Calculated properties

Task: estimate the hybrid DFT (HSE06) result for Ba3RaTe4 (Pm-3m).
Answer: calculated electronic band gap 2.38 eV

Q: What does r2SCAN+rVV10 give for a sheet of MnPtSe4 (C2/m) (1 layer) (remark: not the ground state)?
A: The mean NN distance is 2.489 Å, the distance between the outermost atomic planes is 2.761 Å, the unit cell dimension a is 3.617 Å and the lattice constant b is 6.224 Å.

Q: What does hybrid DFT (HSE06) give for a neutral silver antisite on the magnesium site in MgAg3Ga3 (R-3) (28-atom cell)?
A: The DOS within ~0.4 eV of EF is 0.211 states/eV per atom.

Task: estimate the hybrid DFT (HSE06) result for Te substituting for P (4-fold site) in RbZn4P3 (R-3m) (1 in 12).
Answer: calculated largest gap near EF 0.873 eV and calculated occupied-unoccupied gap 0.000 eV

Task: estimate the DFT (r2SCAN) result for a scandium-on-gold substitution in A15 Nb3Au (1 in 8).
Answer: DOS within ~0.4 eV of EF 1.105 states/eV per atom

Q: What does hybrid DFT (HSE06) give for an yttrium-on-zirconium substitution in Zr2ZnGa3 (R-3m) (1 in 8)?
A: The DOS within ~0.4 eV of EF is 0.378 states/eV per atom.

Task: estimate the hybrid DFT (HSE06) result for a silver-on-tantalum substitution in tantalum tetratelluride (C2/c) (1 in 6).
Answer: calculated largest gap near EF 0.322 eV and calculated occupied-unoccupied gap 0.322 eV
When undoped TaTe4 (P4/mcc) is measured, the band gap is 0 eV (metallic, no gap).

Task: estimate the DFT (r2SCAN) result for an InAl2NAs2(010) slab (Cm) (5.6 Å film).
Answer: calculated Eg^dir 1.087 eV